Calculated properties

formula; space group; system; expt.; theory; remark; result
Pd5Cu; No. 123; with the lattice vectors of Pd5Ag; -; vdW-DF3-opt1; -; density of electronic states g(E) within roughly 0.2 eV on either side of the Fermi level 1.895 states/eV per atom
Cs2TcFCl5; No. 107; -; -; r2SCAN; -; "crystallographic density D_x 3.500 g/cm3; average nearest-neighbor distance 2.533 Å; lattice parameter a 7.269 Å; lattice parameter c 10.06 Å; ⟨d_NN⟩ (Cs site, 12-fold coordination) 3.622 Å"
Heusler NbCo2Al; Fm-3m; -; ordered moment 0.67 μB (for Co); PBEsol; -; "density of electronic states g(E) within roughly 0.2 eV on either side of the Fermi level 0.394 states/eV per atom; average v_F 2.869 10⁵ m/s; DOS spin polarization near E_F 39.19 %; maximum site-projected spin moment 1.028 Bohr magnetons"
α-CV2; -; under uniaxial strain of +2% in the [100] direction; -; PET-OMAD-S (machine-learned potential); -; "total energy per atom referenced to zero strain 3.630 meV per atom; axial stress under uniaxial loading (tensile positive) 5.400 GPa"
Nb3Sb2; No. 166; at a pressure of 1 GPa; -; r²SCAN+D3(BJ)-ATM; -; density of electronic states g(E) within roughly 0.2 eV on either side of the Fermi level 0.653 states/eV per atom
ordered LaTa0.5Nb0.5O4; No. 5; under biaxial strain of +1.6% in the (100) plane, other dimensions fixed; -; TASK; -; m_e* 2.72 mₑ
Co2Pt7; No. 69; -; -; PBEsol; -; net magnetization 0.68 μB/atom
MgSbSe2I; No. 12; -; -; r2SCAN; -; average volume per atom 28.3 Å³/atom
Co2Ir3Al4; No. 47; 120° spiral magnetic order; -; PBEsol; -; net magnetization 0.00 μB/atom
SrAgAs; No. 109; -; -; PBEsol; -; lowest optical phonon frequency at Γ (imaginary shown as negative) 58.07 cm-1
Pt3Se4; No. 166; -; -; rev-vdW-DF2; -; average volume per atom 20.1 Å³/atom
TaNb2WSe8; No. 187; -; -; r²SCAN+rVV10; -; "crystallographic density D_x 7.432 g/cm3; average nearest-neighbor distance 2.583 Å; lattice parameter a 3.421 Å; lattice parameter c 26.06 Å; ⟨d_NN⟩ (Se site, 3-fold coordination) 2.583 Å"
Ba3Mg3In2Ga; No. 189; -; -; LDA; -; average volume per atom 30.0 Å³/atom
CaZn2O3; No. 71; -; -; MGGAC; -; m_h* (harmonic average over directions) 1.166 mₑ
TiSnPtS6; No. 156; -; -; optPBE-vdW; -; theoretical E_g 0.30 eV
SrZnSn; No. 187; -; -; r²SCAN+D3(BJ)-ATM; -; formation enthalpy -0.59 eV atom⁻¹
GaAl2Sb3; P3m1; P3m1 order with 17% unlike pairs; -; PBEsol+D3(BJ); doubtful: it includes the strain energy of another functional's geometry; formation enthalpy -0.03 eV atom⁻¹
Sr2NH; No. 227; -; -; HSE06; -; "theoretical lowest direct band-gap energy E_dir 2.544 eV; m_h* (harmonic average over directions) 4.225 mₑ"
In2ZnTe2; No. 11; -; -; PBEsol; -; ⟨d_NN⟩ (Zn site, 5-fold coordination) 2.665 Å
ordered Hg0.5Cd0.5S0.75Se0.25; No. 25; -; -; HSE06; -; "crystallographic density D_x 6.244 g/cm3; average nearest-neighbor distance 2.570 Å; lattice parameter a 4.229 Å; b-axis lattice constant 8.465 Å; lattice parameter c 5.951 Å; ⟨d_NN⟩ (Hg site, 4-fold coordination) 2.595 Å"
Ti3MoAl2; P-3m1; +0.75% uniaxial strain along [0001]; -; r2SCAN; -; average transverse strain -0.141 %
GdCuF6; No. 166; with the lattice vectors of LaCuF6; -; PBEsol+SOC; doubtful; m_h* (harmonic average over directions) 1.469 mₑ
USSe; Pnma; +1.5% uniaxial strain along [100], other dimensions held; -; PBEsol+SOC; -; "density of electronic states g(E) within roughly 0.4 eV on either side of the Fermi level 1.679 states/eV per atom; maximum site-projected spin moment 1.582 Bohr magnetons; largest orbital moment magnitude on any atom 2.423 Bohr magnetons"
Fe5RhPt2; I4/mmm; +2% biaxial strain in the (001) plane; -; LDA; -; net magnetization 1.66 μB/atom
NbRhAuZn; No. 119; -; -; PBEsol; -; "density of electronic states g(E) within roughly 0.2 eV on either side of the Fermi level 0.867 states/eV per atom; average v_F 2.542 10⁵ m/s"
Bi3SbSeTe5; No. 160; +3% (0001) biaxial strain; -; rev-vdW-DF2; -; "total energy per atom referenced to zero strain 11.14 meV per atom; mean in-plane normal stress in the tension-positive convention 1.740 GPa"
ordered Sb2Se0.5Te2.5; No. 44; at a pressure of 4.5 GPa; -; PBEsol+D3(BJ); -; density of electronic states g(E) within roughly 0.2 eV on either side of the Fermi level 0.621 states/eV per atom
C7H5Br2NO2; No. 2; under uniaxial strain of -1% in the [001] direction; unstrained C7H5Br2NO2 (P-1): volume 12.35 Å³/atom (293 K, diffraction); rVV10; -; average volume per atom 12.0 Å³/atom
Sr3Bi2S4Te2; R-3m; -; -; rVV10; -; "elastic stiffness coefficient c13 26.40 GPa; elastic stiffness coefficient c33 53.54 GPa; elastic stiffness coefficient c44 25.69 GPa; Hill-averaged Poisson ratio 0.254"
Y2ScAlO6; R-3; -0.8% uniaxial strain along [0001]; -; LDA; -; "total energy per atom referenced to zero strain 0.559 meV per atom; axial stress under uniaxial loading (tensile positive) -2.074 GPa"
Ta7Co; No. 200; -; -; r²SCAN+rVV10; -; density of electronic states g(E) within roughly 0.2 eV on either side of the Fermi level 0.919 states/eV per atom
Hf2Ti2PdCu; Cmmm; -; -; CHGNet 0.3.0 (machine-learned potential); doubtful: it relaxed to a cell whose proportions differ from the given one's by over 8%; average volume per atom 17.6 Å³/atom